{"compound": "KNa2SbS4", "space_group": "I-42m", "method": "DFT (r2SCAN)", "calculated band gap [eV]": 2.50}
{"compound": "orthorhombic Au-Cu-Sn compound AuCuSn₈", "space_group": "C222", "system": "(010) surface, thickness t = 17.4 Å", "method": "DFT (r2SCAN)", "remark": "doubtful: it includes the strain energy of another functional's geometry", "γ_surf [J m⁻²]": 0.41}
{"compound": "In2AlGaS6", "space_group": "R3", "method": "PBE+D2", "hole conductivity effective mass (directional harmonic mean) [m_e]": 0.657}
{"compound": "rhombohedral AlGaNP", "space_group": "R3m", "system": "(112̄0) surface, thickness t = 3.5 Å", "method": "DFT-PBE", "γ_surf [J m⁻²]": 0.38}
{"compound": "rhombohedral Nb-W-Mo compound Nb₂WMo₂", "space_group": "R3̄m", "system": "(0001) surface, thickness t = 9.2 Å", "method": "DFT (LDA)", "near-Fermi-level density of states (DOS, window half-width ≈ 0.2 eV) [states/eV per atom]": 0.888}
{"compound": "Li3Ga2", "space_group": "R-3m", "system": "(0001) surface, 13.8 Å film", "method": "DFT (r2SCAN)", "calculated band gap [eV]": 0.00}
{"compound": "monoclinic Mn-Fe-Ni compound MnFe₂Ni₃", "space_group": "P2/m", "method": "DFT-PBE", "net magnetic moment μ [μ_B/atom]": 1.54}
{"compound": "monoclinic ZrSnS₄ (zirconium tin sulfide)", "space_group": "P2/m", "system": "2D sheet, 4L", "method": "hybrid DFT (HSE06)", "calculated Eg^dir [eV]": 1.662}
{"compound": "monoclinic TiVTe₄ (titanium vanadium telluride)", "space_group": "P2/m", "system": "2D sheet, 2L", "method": "PBE+D3(BJ)", "net magnetic moment μ [μ_B/atom]": 0.20}
{"compound": "Ag2CuSn", "space_group": "Pmn21", "system": "(100) surface, 6.9 Å film", "method": "DFT-PBE", "work function φ [eV]": 4.46}
{"compound": "monoclinic ordered Si₀.₅Ge₂.₅N₄", "space_group": "Pm", "system": "aluminum substitutional on germanium (site 3 of 5), 1 of 10 replaced", "method": "AM05", "remark": "doubtful: the moment doesn't fit the electron count, so bands are partly filled on this k-mesh", "net spin magnetisation per cell [μB]": 0.549, "largest atomic spin magnetic moment [μB]": 0.131}
{"compound": "cubic Zr-Pd-Sn compound ZrPdSn", "space_group": "F4̄3m", "method": "DFT-PBE", "length of lattice vector a [Å]": 6.391, "density [g/cc]": 8.050, "average nearest-neighbour interatomic distance [Å]": 2.767, "mean separation ⟨d⟩ between palladium and its 8 closest neighbors [Å]": 2.767, "experiment": "a = 6.321 Å (AgAsMg type, powder), density 8.32 g/cm³ (AgAsMg type, powder, X-ray density)"}
{"compound": "tetragonal ZrNbCN", "space_group": "P4/mmm", "system": "neutral carbon self-interstitial, calculated in a cell of 32 atoms", "method": "optB88-vdW", "near-Fermi-level density of states (DOS, window half-width ≈ 0.4 eV) [states/eV per atom]": 0.335}
{"compound": "orthorhombic Sr₂AuC (strontium gold carbide)", "space_group": "Cmcm", "method": "DFT-PBE", "V/N [Å³ per atom]": 25.8}
{"compound": "monoclinic ZrGe₂SiO₈", "space_group": "Pm", "method": "DFT-PBE", "average electron effective mass [m_e]": 0.47}
{"compound": "SnGeSi3", "space_group": "Cm", "system": "Sb substituting for Sn (next to 4 Si), 1 in 6", "method": "DFT-PBEsol", "calculated max. energy gap near EF [eV]": 0.434, "calculated E_gap (HOMO-LUMO) [eV]": 0.000}
{"compound": "hexagonal W-Sn compound WSn₂", "space_group": "P6₂22", "system": "(0001) surface, thickness t = 10.0 Å", "method": "HSEsol", "calculated band gap [eV]": 0.00}
{"compound": "tetragonal Mn-Fe-Ni compound Mn₂FeNi", "space_group": "P4mm", "method": "PET-OMat-S (machine-learned potential)", "bulk modulus B0 [GPa]": 108}
{"compound": "B2 TiRu", "space_group": "Pm-3m", "system": "neutral Ti vacancy, 32-atom cell", "method": "DFT-PBE", "near-Fermi-level density of states (DOS, window half-width ≈ 0.4 eV) [states/eV per atom]": 0.381}
{"compound": "hexagonal TaW₂N₃ (tantalum tungsten nitride)", "space_group": "P6̄2c", "system": "(101̄0) surface, thickness t = 4.3 Å", "method": "DFT-PBE", "γ_surf [J m⁻²]": 2.35}
{"compound": "triclinic ZnMg₃Si₄N₈", "space_group": "P1", "method": "DFT-PBE", "V/N [Å³ per atom]": 10.8}
{"compound": "demicheleite-(Cl) (BiSCl)", "space_group": "Pnma", "method": "PBE+D3(BJ)", "length of lattice vector a [Å]": 7.780, "unit-cell edge length b [Å]": 3.987, "c-axis length [Å]": 9.779, "experiment": "a = 7.75, b = 3.994, c = 9.976 Å (powder X-ray diffraction, on the paper's own axes)"}
{"compound": "rhombohedral GaAlO₃ (gallium aluminum oxide)", "space_group": "R3̄", "system": "(0001) surface, thickness t = 4.5 Å", "method": "PBE+D3", "remark": "doubtful: it includes the strain energy of another functional's geometry", "γ_surf [J m⁻²]": 1.73}
{"compound": "cubic Al-Zn compound Al₃Zn", "space_group": "Pm3̄m", "system": "(111) surface, thickness t = 13.9 Å", "method": "PET-MAD-S 1.6 (machine-learned potential)", "γ_surf [J m⁻²]": 0.90}